Calculated properties

AlCuRu in I4mm was studied in DFT (LDA), where its DOS near E$_{F}$ (about ±0.2 eV) equals 0.996 states/eV per atom and its average band velocity magnitude at E$_{F}$ equals 2.882 10⁵ m/s.

CuZn2GaS4 in I-42m (+1% uniaxial strain along [001]) was studied in DFT (r2SCAN), where its effective mass of electrons equals 0.19 m_0.

SrCaRu2O6 in Imm2 was studied in DFT (PBEsol), where its DOS near E$_{F}$ (about ±0.2 eV) equals 0.556 states/eV per atom, its spin polarisation near the Fermi level equals -22.90 % and its largest local magnetic moment (spin contribution) equals 1.216 μ_B.

Within PBE+D3(BJ), PbZnTe2 in P-4m2 (remark: without LO-TO splitting) is found to have a highest-frequency Γ mode without LO–TO splitting of 162 cm⁻¹.

In experiments on unstrained SbI3 (rhombohedral, R-3), a = 7.505, c = 20.966 Å (300 K, hexagonal setting, synchrotron powder XRD) and the density is 4.92 g/cm³ (298 K). rhombohedral antimony(III) iodide (+1% biaxial strain parallel to (0001)) was studied in PBE+D3(BJ), where its a equals 7.467 Å, its cell length c equals 20.36 Å, its mass density equals 5.093 g cm⁻³, its average distance from each atom to its closest neighbor equals 3.019 Å, its distance from iodine to the closest atom in its first coordination shell equals 3.019 Å and its distance from I to its farthest first-shell neighbor equals 3.060 Å.

Within DFT (PBEsol), a sheet of AlI3 (+2% biaxial strain in its plane) is found to have a calculated E$_{g}$ (direct) of 2.544 eV.

Within SevenNet-0 (machine-learned potential), LaThW2B8 in Amm2 (+0.75% biaxial strain in the (001) plane) is found to have a volume per atom of 11.6 Å^3/atom.

In experiments on Cl6Cs2Pt (Fm-3m), the optical gap is 2.16 eV (powder). Cl$_6$Cs$_2$Pt in Fm-3m was studied in DFT (PBE), where its calculated E$_{g}$ (direct) equals 2.004 eV.

Within PBE0@PBE, ordered W$_{0.75}$Mo$_{0.25}$SSe in Cm is found to have a calculated bandgap energy of 1.94 eV.

H2HfWO6 in R-3 was studied in DFT (PBE), where its volume per atom equals 9.2 Å^3/atom.

A 2D slab of MoTaS$_{2}$Se$_{2}$ was studied in DFT (PBEsol), where its E$_{vac}$ − E$_{F}$ equals 5.64 eV.

Within DFT (PBE), hexagonal tungsten mononitride in P-6m2 (uniaxial strain ∥ [1-100]: +1.6%) is found to have a DOS near E$_{F}$ (about ±0.2 eV) of 0.523 states/eV per atom, an average band velocity magnitude at E$_{F}$ of 6.902 10⁵ m/s, a total energy per atom referenced to zero strain of 4.049 meV atom⁻¹ and a uniaxial stress σ (positive in tension) of 7.992 GPa.

zirconium monogermanide (ZrGe) in Fm-3m was studied in SevenNet-0 (machine-learned potential), where its G$_{VRH}$ equals 29.54 GPa, its aggregate Young's modulus Y (VRH) equals 81.16 GPa, its elastic constant C$_{11}$ equals 216.4 GPa, its elastic constant C$_{12}$ equals 52.64 GPa, its elastic constant C$_{44}$ equals 12.45 GPa and its Hill-averaged Poisson ratio equals 0.374.

Within DFT (r2SCAN), Fe$_{3}$Li$_{2}$TeO$_{8}$ in P6$_{3}$mc (+4.5% biaxial strain parallel to (0001)) is found to have a total magnetic moment per atom of 1.00 μB/atom.

ordered CdSi$_{0.5}$Ge$_{0.5}$O$_{3}$ in R3 was studied in PET-MAD-S 1.6 (machine-learned potential), where its G$_{VRH}$ equals 64.75 GPa, its aggregate Young's modulus Y (VRH) equals 174.1 GPa, its elastic constant C$_{11}$ equals 353.0 GPa, its elastic constant C$_{12}$ equals 156.3 GPa, its elastic constant C$_{13}$ equals 107.5 GPa and its elastic constant C$_{33}$ equals 260.5 GPa.

Within rSCAN, ordered In$_{0.5}$Al$_{0.5}$As$_{0.5}$Sb$_{0.5}$ in Pmm2 (at p = 2 GPa) is found to have a calculated bandgap energy of 0.00 eV.